Calculated properties

| crystal | symmetry | system | theory | remark | result | observed |
|---|---|---|---|---|---|---|
| SnZn4SiO8 | I-4 | - | DFT (PBEsol) | - | calculated energy band gap 1.71 eV | - |
| ZnMgO2 | Cm | - | MACE-MPA-0 (machine-learned potential) | - | atomic volume 12.3 Å3/atom | - |
| In2O | Pn-3m | at 2 GPa | DFT (LDA) | - | calculated energy band gap 0.00 eV | - |
| β-RuTa | - | - | DFT (PBEsol) | - | a 3.141 Å; crystal density 15.12 g cm⁻³; mean nearest-neighbour distance 2.720 Å | a = 3.187 Å (diffraction); RuTa (L1_0, P4/mmm): density = 14.83 g/cm³ |
| SnGeSeTe | P4/mmm | - | PET-MAD-S 1.6 (machine-learned potential) | - | lowest ω_opt(Γ) (< 0 if imaginary) -121.2 1/cm | - |
| Cd2SSe | P3m1 | +1% uniaxial strain along [0001] | MACE-MPA-0+D3(BJ) (machine-learned potential) | - | lowest ω_opt(Γ) (< 0 if imaginary) 33.61 1/cm | - |
| Mg4As2O9 | P-3 | at 8 GPa | DFT (PBEsol) | - | calculated energy band gap 1.75 eV | - |
| SnCd4SiO8 | I-4 | +1.5% uniaxial strain along [001] | DFT (PBEsol) | - | a 7.589 Å; c 7.062 Å; crystal density 5.916 g cm⁻³; mean nearest-neighbour distance 1.917 Å; shortest Si–neighbor distance in the first coordination shell 1.658 Å; maximum first-shell Si–neighbour separation r_max 1.658 Å | - |
| CuAg3Cl2Br2 | R-3m | at 1 GPa | DFT (PBE) | - | atomic volume 21.5 Å3/atom | - |
| Ge2SiN4 | P2_1/m | +2.4% biaxial strain in the (001) plane | HSE06@PBE | - | calculated min. direct gap 4.410 eV | - |
| HfSSe | P3m1 | +3% biaxial strain in the (0001) plane, other dimensions held | DFT (LDA) | - | lowest ω_opt(Γ) (< 0 if imaginary) 106.0 1/cm | - |
| AlScLa2O6 | I4/m | +0.8% biaxial strain in the (001) plane | DFT (r2SCAN) | doubtful | m_h* (harmonic average over directions) 1.125 mₑ | - |
| NbY2Te2S | P-3m1 | - | revPBE | - | DOS near E_F (about ±0.2 eV) 0.780 states/eV per atom | - |
| CuPt-ordered GaInAs2 | - | - | DFT (PBEsol) | - | a 4.161 Å; c 20.43 Å; crystal density 5.437 g cm⁻³; mean nearest-neighbour distance 2.506 Å; shortest In–neighbor distance in the first coordination shell 2.587 Å; maximum first-shell In–neighbour separation r_max 2.630 Å | - |
| Ni2SiAl | P4/mmm | - | MACE-MPA-0 (machine-learned potential) | - | elastic constant C44 88.13 GPa; VRH Poisson's ratio 0.387; polycrystalline longitudinal sound velocity 6.199 km s⁻¹; transverse acoustic velocity v_T in polycrystalline form 2.658 km s⁻¹; θ_D^el 396.5 K | - |
| Ni2HfSi2 | I4/mmm | at 3 GPa | DFT (PBE) | - | a 3.729 Å; c 9.652 Å; crystal density 8.713 g cm⁻³; mean nearest-neighbour distance 2.379 Å; shortest Ni–neighbor distance in the first coordination shell 2.255 Å; maximum first-shell Ni–neighbour separation r_max 2.255 Å | - |
| Bi2Sb2S3Se3 | R3m | at 1 GPa | PBE+D3(BJ) | - | a 3.996 Å; c 54.76 Å; crystal density 6.543 g cm⁻³; mean nearest-neighbour distance 2.777 Å | - |
| MgCd2HgS4 | Cm | - | DFT (PBEsol) | - | atomic volume 24.3 Å3/atom | - |
| Ta | Im-3m | - | PBE+rVV10L | - | calculated energy band gap 0.00 eV | band gap = 0 eV (a metal, no gap) |
| PdRuCu6N2 | P4/mmm | - | DFT (LDA) | - | net spin moment 0.15 μB/atom | - |
| GaP | - | - | DFT (PBEsol) | - | VRH Poisson's ratio 0.241; estimated Vickers hardness (empirical correlation) 8.084 GPa; polycrystalline longitudinal sound velocity 6.136 km s⁻¹; transverse acoustic velocity v_T in polycrystalline form 3.585 km s⁻¹; θ_D^el 435.6 K | Poisson's ratio = 0.244 (isotropic average of measured elastic constants), Knoop hardness = 950 kgf/mm² (25 g load, orientation-dependent), longitudinal speed of sound = 6.32 km/s (298 K), transverse speed of sound = 3.75 km/s, Debye temperature = 444 K (from elastic constants) |
| MgS2 | R-3m | started as C2/m | PET-MAD-S 1.6 (machine-learned potential) | - | relative total energy (R-3m phase taken as zero) 0.00 meV atom⁻¹ | - |
| SnHfGe2O8 | Cmm2 | -1.2% biaxial strain in the (010) plane | DFT (PBEsol) | - | atomic volume 10.6 Å3/atom | - |
| Ti2CN | R-3m | on the lattice of Zr2CN | DFT (PBEsol) | without LO-TO splitting | highest optical phonon frequency at Γ 513 1/cm | - |